When CdP2 (cadmium diphosphide) (space group Pna2_1, no. 33) (+2% biaxial strain in the (100) plane) is calculated with HSE06 hybrid DFT, the unit-cell edge length a is 9.781 Å, the unit-cell parameter b is 5.547 Å, the c-axis length is 5.304 Å, the density is 4.024 g cm⁻³, the ⟨d_NN⟩ is 2.306 Å and the shortest bond length from Cd to its first coordination sphere is 2.572 Å. Experimentally, CdP2 (Pna21) has a = 9.9, b = 5.408, c = 5.171 Å (diffraction, on the paper's own axes). Experimentally, unstrained CdP2 (α, Pna21) has a density of 4.19 g/cm³ (single crystal, directly measured density). When moissanite-6H (carborundum) is calculated with HSE06 hybrid DFT, the unit-cell edge length a is 3.074 Å, the c-axis length is 15.08 Å, the density is 3.238 g cm⁻³ and the ⟨d_NN⟩ is 1.882 Å. In the lab, it shows a = 3.08 Å (wurtzite, 6-layer polytype, listed c/a implies six-layer (6H) cell) and a density of 3.21 g/cm³ (6H, calculated from cell, X-ray). When NiCoFe2Ge8 (space group Immm, no. 71) (-1.6% biaxial strain in the (010) plane) is calculated with GGA-PBEsol, the unit-cell edge length a is 5.984 Å, the unit-cell parameter b is 8.085 Å, the c-axis length is 7.925 Å, the density is 7.018 g cm⁻³, the ⟨d_NN⟩ is 2.261 Å and the shortest bond length from Ni to its first coordination sphere is 2.294 Å. We ran rVV10 on C10H8Br2F2Sb2Pt (space group P-1, no. 2) and found that its unit-cell edge length a is 4.009 Å, its unit-cell parameter b is 8.725 Å, its c-axis length is 9.814 Å, its density is 3.728 g cm⁻³ and its ⟨d_NN⟩ is 1.373 Å. We ran r2SCAN meta-GGA on Bi2SnHg (space group Fm-3m, no. 225) and found that its unit-cell edge length a is 7.724 Å, its density is 10.63 g cm⁻³, its ⟨d_NN⟩ is 3.345 Å, its shortest bond length from Sn to its first coordination sphere is 3.345 Å and its first-shell Sn bond distance (max.) is 3.345 Å. We ran HSE06 hybrid DFT on AlInMgSe4 (space group I-4, no. 82) and found that its unit-cell edge length a is 5.941 Å, its c-axis length is 10.93 Å, its density is 4.152 g cm⁻³ and its ⟨d_NN⟩ is 2.450 Å. We ran GGA-PBEsol on Cu2ZnSnSe2Te2 (space group P1) (P1 order with 67% unlike pairs) and found that its unit-cell edge length a is 5.869 Å, its unit-cell parameter b is 5.871 Å, its c-axis length is 7.171 Å, its density is 5.955 g cm⁻³ and its ⟨d_NN⟩ is 2.466 Å. When CdHgS2 (space group P21/m) is calculated with r2SCAN+rVV10, the unit-cell edge length a is 6.269 Å, the unit-cell parameter b is 3.997 Å, the c-axis length is 7.799 Å, the density is 6.426 g cm⁻³, the ⟨d_NN⟩ is 2.468 Å and the angle β between the conventional lattice vectors a and c is 94.12 deg. We ran r2SCAN meta-GGA on epsilon-SnCu3 (space group Pmmn, no. 59) (+1.2% uniaxial strain along [010]) and found that its unit-cell edge length a is 4.266 Å, its unit-cell parameter b is 5.539 Å, its c-axis length is 4.779 Å, its density is 9.097 g cm⁻³, its ⟨d_NN⟩ is 2.615 Å and its shortest bond length from Cu to its first coordination sphere is 2.585 Å. In experiments on SnCu3 (Pmmn), a = 4.32, b = 5.49, c = 4.74 Å (diffraction, on the paper's own axes). In experiments on unstrained SnCu3 (orthorhombic Cu3Ti type, Pmmn), the density is 8.9 g/cm³. When ZnHgSSe (space group P3m1) is calculated with GGA-PBEsol, the unit-cell edge length a is 4.061 Å, the c-axis length is 6.685 Å, the density is 6.556 g cm⁻³, the ⟨d_NN⟩ is 2.408 Å, the shortest bond length from Hg to its first coordination sphere is 2.537 Å and the first-shell Hg bond distance (max.) is 2.630 Å. We ran r2SCAN meta-GGA on Mo2TaHfZr4C8 (space group C2/m, no. 12) (-2% biaxial strain in the (001) plane) and found that its unit-cell edge length a is 10.97 Å, its unit-cell parameter b is 6.326 Å, its c-axis length is 6.483 Å, its density is 9.053 g cm⁻³, its ⟨d_NN⟩ is 2.240 Å and its shortest bond length from Zr to its first coordination sphere is 2.281 Å. We ran r2SCAN meta-GGA on InZnPO (space group Pmc2_1, no. 26) (-2.25% uniaxial strain along [100]) and found that its unit-cell edge length a is 3.799 Å, its unit-cell parameter b is 6.266 Å, its c-axis length is 5.942 Å, its density is 5.334 g cm⁻³, its ⟨d_NN⟩ is 2.153 Å and its shortest bond length from P to its first coordination sphere is 2.286 Å. We ran r2SCAN meta-GGA on NaBa3Ta2O9 (space group P-3m1) and found that its unit-cell edge length a is 5.881 Å, its c-axis length is 7.313 Å, its density is 7.133 g cm⁻³, its ⟨d_NN⟩ is 2.174 Å, its shortest bond length from Na to its first coordination sphere is 2.271 Å and its first-shell Na bond distance (max.) is 2.271 Å. We ran GGA-PBEsol on CoIrRu (space group P3m1, no. 156) (at 8 GPa) and found that its unit-cell edge length a is 2.645 Å, its c-axis length is 12.31 Å, its density is 15.68 g cm⁻³, its ⟨d_NN⟩ is 2.533 Å, its shortest bond length from Ru to its first coordination sphere is 2.499 Å and its first-shell Ru bond distance (max.) is 2.652 Å. We ran r2SCAN+rVV10 on C3H6CrN2O6 (space group P2_1/m, no. 11) (at 2 GPa) and found that its unit-cell edge length a is 7.142 Å, its unit-cell parameter b is 6.197 Å, its c-axis length is 7.868 Å, its density is 2.224 g cm⁻³, its ⟨d_NN⟩ is 1.193 Å and its ΔV/V is -9.015 %. When MnTiO3 (space group R3c, no. 161) is calculated with r2SCAN meta-GGA, the unit-cell edge length a is 5.176 Å, the c-axis length is 13.81 Å, the density is 4.690 g cm⁻³, the ⟨d_NN⟩ is 1.916 Å, the shortest bond length from O to its first coordination sphere is 1.871 Å and the first-shell O bond distance (max.) is 2.245 Å. Experimentally, MnTiO3 (R3c) has a = 5.205, c = 13.699 Å (II, 298 K) and a density of 4.68 g/cm³ (LiNbO3 structure (MnTiO3-II)). We ran HSE06 hybrid DFT on wolframite-type nickel(II) molybdate (space group P2/c, no. 13) (+0.8% uniaxial strain along [010]) and found that its unit-cell edge length a is 4.592 Å, its unit-cell parameter b is 5.731 Å, its c-axis length is 4.848 Å, its density is 5.692 g cm⁻³, its ⟨d_NN⟩ is 1.850 Å and its shortest bond length from Ni to its first coordination sphere is 2.043 Å. When Al2Ag2Co (space group Imm2, no. 44) is calculated with r2SCAN meta-GGA, the unit-cell edge length a is 2.912 Å, the unit-cell parameter b is 3.473 Å, the c-axis length is 14.65 Å, the density is 7.367 g cm⁻³ and the ⟨d_NN⟩ is 2.507 Å. When Cr8V3Ti (space group P-4m2, no. 115) is calculated with r2SCAN meta-GGA, the unit-cell edge length a is 4.730 Å, the c-axis length is 6.688 Å, the density is 6.844 g cm⁻³ and the ⟨d_NN⟩ is 2.488 Å. When AlRuBi2O6 (space group R-3, no. 148) is calculated with r2SCAN meta-GGA, the unit-cell edge length a is 5.612 Å, the c-axis length is 12.84 Å, the density is 9.132 g cm⁻³ and the ⟨d_NN⟩ is 2.025 Å. When Sn3La6O2 (space group I4/mmm, no. 139) (+1.6% biaxial strain in the (001) plane) is calculated with r2SCAN meta-GGA, the unit-cell edge length a is 4.999 Å, the c-axis length is 26.27 Å, the density is 6.180 g cm⁻³, the ⟨d_NN⟩ is 2.723 Å, the shortest bond length from La to its first coordination sphere is 2.414 Å and the first-shell La bond distance (max.) is 2.559 Å. When ZnPd2Ag (space group Fm-3m, no. 225) (started as Fm-3m) is calculated with r2SCAN meta-GGA, the unit-cell edge length a is 6.222 Å, the density is 10.65 g cm⁻³, the ⟨d_NN⟩ is 2.694 Å and the min. NN distance for Pd is 2.694 Å. When Nb5Te2 (space group I4/mmm) is calculated with r2SCAN+D3(BJ), the unit-cell edge length a is 3.440 Å, the c-axis length is 24.60 Å, the density is 8.210 g cm⁻³ and the ⟨d_NN⟩ is 2.865 Å. When Mn4CaBaAs4 (space group Pm, no. 6) (+2% biaxial strain in the (001) plane) is calculated with GGA-PBEsol, the unit-cell edge length a is 7.026 Å, the unit-cell parameter b is 3.830 Å, the c-axis length is 7.235 Å, the density is 5.965 g cm⁻³, the ⟨d_NN⟩ is 2.546 Å and the shortest bond length from Ca to its first coordination sphere is 3.027 Å. When CrMo8 (space group I4/mmm, no. 139) (-1% biaxial strain in the (001) plane) is calculated with r2SCAN meta-GGA, the unit-cell edge length a is 9.263 Å, the c-axis length is 3.144 Å, the density is 10.09 g cm⁻³, the ⟨d_NN⟩ is 2.667 Å, the shortest bond length from Mo to its first coordination sphere is 2.657 Å and the first-shell Mo bond distance (max.) is 3.144 Å. When Ti2WZr2C5 (space group R-3m, no. 166) (at 12 GPa) is calculated with r2SCAN meta-GGA, the unit-cell edge length a is 3.128 Å, the c-axis length is 76.71 Å, the density is 8.001 g cm⁻³, the ⟨d_NN⟩ is 2.189 Å, the shortest bond length from W to its first coordination sphere is 2.167 Å and the first-shell W bond distance (max.) is 2.175 Å. When C3H9ClSi (space group P2_1/m, no. 11) (at 8 GPa) is calculated with HSE06+D3, the unit-cell edge length a is 5.498 Å, the unit-cell parameter b is 6.767 Å, the c-axis length is 5.905 Å, the density is 1.643 g cm⁻³, the ⟨d_NN⟩ is 1.207 Å and the shortest bond length from H to its first coordination sphere is 1.081 Å. Experiment gives C3H9ClSi (P21/m) a = 6.292, b = 7.735, c = 6.745 Å (single crystal, 157 K, single-crystal X-ray diffraction, on the paper's own axes). We ran r2SCAN meta-GGA on GaIn3As2Sb2 (space group Pmm2, no. 25) and found that its unit-cell edge length a is 4.394 Å, its unit-cell parameter b is 4.415 Å, its c-axis length is 12.48 Å, its density is 5.541 g cm⁻³, its ⟨d_NN⟩ is 2.669 Å and its shortest bond length from As to its first coordination sphere is 2.557 Å. When thoreaulite (SnTa2O6) (-1% uniaxial strain along [010]) is calculated with HSE06 hybrid DFT, the unit-cell edge length a is 17.33 Å, the unit-cell parameter b is 4.817 Å, the c-axis length is 5.588 Å, the density is 8.214 g cm⁻³, the ⟨d_NN⟩ is 1.928 Å and the shortest bond length from Ta to its first coordination sphere is 1.866 Å. When Al2GaP2As (space group I4mm) (+1% biaxial strain in the (110) plane) is calculated with r2SCAN meta-GGA, the unit-cell edge length a is 3.637 Å, the c-axis length is 15.63 Å, the density is 4.186 g cm⁻³, the ⟨d_NN⟩ is 2.542 Å, the shortest bond length from P to its first coordination sphere is 2.521 Å and the first-shell P bond distance (max.) is 2.598 Å. We ran r2SCAN meta-GGA on YMg3Te4 (space group Cmmm, no. 65) (+3% biaxial strain in the (001) plane) and found that its unit-cell edge length a is 8.919 Å, its unit-cell parameter b is 12.50 Å, its c-axis length is 4.125 Å, its density is 4.855 g cm⁻³, its ⟨d_NN⟩ is 3.021 Å and its shortest bond length from Te to its first coordination sphere is 2.972 Å. When In3Al3As4Sb2 (space group Cm) is calculated with r2SCAN meta-GGA, the unit-cell edge length a is 15.86 Å, the unit-cell parameter b is 4.259 Å, the c-axis length is 10.22 Å, the density is 4.840 g cm⁻³, the ⟨d_NN⟩ is 2.555 Å and the angle β between the conventional lattice vectors a and c is 105.8 deg.